First-principles data

(11-20)-oriented WC-type NbN surface (space group P-6m2, No. 187), 7.4 Å film by PW91 -> workfunction 4.09 eV [lab value: NbN (phase not stated): work function = 3.92 eV]
CuSnO2 (space group P4mm, No. 99), 2D form, 3 layers by LDA+U (remark: doubtful) -> workfunction 5.50 eV
(110)-oriented IrInBi surface (space group F-43m, No. 216), 11.4 Å film by PW91 -> workfunction 4.36 eV
(110)-oriented ScZrCu2 surface (space group P4/mmm, No. 123), 4.5 Å film by DFT (PBE) -> workfunction 3.53 eV
Cu (space group Fm-3m), (001) surface, 7.1 Å film by DFT (PBE) -> workfunction 4.64 eV [lab value: work function = 4.6 eV (single crystal, (001) face)]
(001)-oriented NiCu2 surface (space group I4/mmm, No. 139), 10.6 Å film by PW91 -> workfunction 4.48 eV
dhcp Al (space group P63/mmc), (0001) surface, 11.6 Å film by PBE+D3 -> workfunction 4.09 eV [lab value: Al (Fm-3m): work function = 4.1 eV (metal in Al-SiO2-Si contact)]
In, (110)-oriented film, about 10 Å thick, with Au for the outermost In by DFT (PBEsol) -> workfunction 4.74 eV
(100)-oriented TiNbGeSi3 surface (space group C2, No. 5), 4.2 Å film by DFT (PBEsol) -> workfunction 4.46 eV
(001)-oriented Cu3Al2 surface (space group C2/m, No. 12), 8.6 Å film by DFT (PBEsol) -> workfunction 4.13 eV
ScVSn2 (space group Pmn21), (100) surface, 4.2 Å film by DFT (LDA) -> workfunction 4.25 eV
C (space group R-3m), sheet, 3 layers by rev-vdW-DF2 -> workfunction 4.46 eV [lab value: C (graphene, P63/mmc): work function = 4.39 eV (monolayer, threshold X-PEEM)]
(100)-oriented Ni2InSb surface (space group Pmn21, No. 31), 7.7 Å film by DFT (r2SCAN) -> workfunction 4.57 eV
TaS2, neutral Ta vacancy defect in a sheet, 36-atom cell by DFT (PBEsol) -> workfunction 6.01 eV
HfZr2Se6, P replacing Se in a sheet, 1 in 24 by r²SCAN+rVV10 -> workfunction 6.06 eV
W2Cr5 (space group C2/m), (110) surface, 4.0 Å film by DFT (PBE) (remark: doubtful) -> workfunction 4.04 eV
(10-10)-oriented ScHfSi surface (space group P63/mmc, No. 194), 12.1 Å film by DFT (PBEsol) -> workfunction 3.43 eV
(110)-oriented TaW surface (space group Pm-3m, No. 221), 9.2 Å film by DFT (r2SCAN) -> workfunction 4.83 eV
ZrS2, neutral S vacancy defect in a sheet, 36-atom cell by DFT (PBEsol) -> workfunction 5.18 eV
Mo, (111) film, about 10 Å thick, with Ag for the outermost Mo by DFT (r2SCAN) -> workfunction 4.01 eV
VNi2, (001)-oriented film, about 8 Å thick, with Pt for the outermost Ni by DFT (PBEsol) -> workfunction 5.25 eV
(311)-oriented fcc Ni surface, 14.5 Å film by DFT (PBE) -> workfunction 4.25 eV [lab value: Ni (Fm-3m): work function = 4.91 eV (approximate, photoelectric threshold)]
(11-20)-oriented CoNiSi4 surface (space group R-3m, No. 166), 5.7 Å film by vdW-DF-C09 -> workfunction 4.88 eV
(100)-oriented Y2AlSi2 surface (space group Immm, No. 71), 8.1 Å film by DFT (PBE) -> workfunction 3.63 eV